{"compound": "cubic ordered Mg0.5Zn0.5Ir", "space_group": "Fm-3m", "method": "DFT (r2SCAN)", "V/N [Å³/atom]": 14.1}
{"compound": "orthorhombic Rb2CaMgBi2", "space_group": "Pccm", "method": "r2SCAN+rVV10", "V/N [Å³/atom]": 38.6}
{"compound": "YMnO3", "space_group": "P21/m", "method": "r2SCAN+U+rVV10", "V/N [Å³/atom]": 11.1, "measured": "YMnO3 (P63cm): volume 12.49 Å³/atom (diffraction)"}
{"compound": "tetragonal Pd2OCl2", "space_group": "I41/amd", "method": "hybrid DFT (HSE06)", "V/N [Å³/atom]": 20.2}
{"compound": "monoclinic Fr2CdPbPo4", "space_group": "C2", "method": "r2SCAN+rVV10", "V/N [Å³/atom]": 44.9}
{"compound": "cubic InBi", "space_group": "F-43m", "method": "DFT (r2SCAN)", "V/N [Å³/atom]": 38.6, "measured": "InBi (P4/nmm): volume 29.88 Å³/atom (diffraction)"}
{"compound": "Sc2Ni2GeTe", "space_group": "P-4m2", "method": "DFT-PBE", "V/N [Å³/atom]": 18.0}
{"compound": "NaCa3LaSb4", "space_group": "P21", "system": "no spin", "method": "r2SCAN+rVV10", "V/N [Å³/atom]": 30.0}
{"compound": "Na2CuO2", "space_group": "Immm", "method": "DFT (r2SCAN)", "V/N [Å³/atom]": 12.9}
{"compound": "hexagonal LaAuIn", "space_group": "P-6m2", "method": "DFT (r2SCAN)", "V/N [Å³/atom]": 26.1, "measured": "LaAuIn (P-62m): volume 24.79 Å³/atom (diffraction)"}
{"compound": "orthorhombic Rb2SrMgP2", "space_group": "Ibam", "method": "r2SCAN+rVV10", "V/N [Å³/atom]": 31.3}
{"compound": "tetragonal ordered Na0.5Li0.5Cl", "space_group": "I-42d", "method": "DFT (r2SCAN)", "V/N [Å³/atom]": 24.3}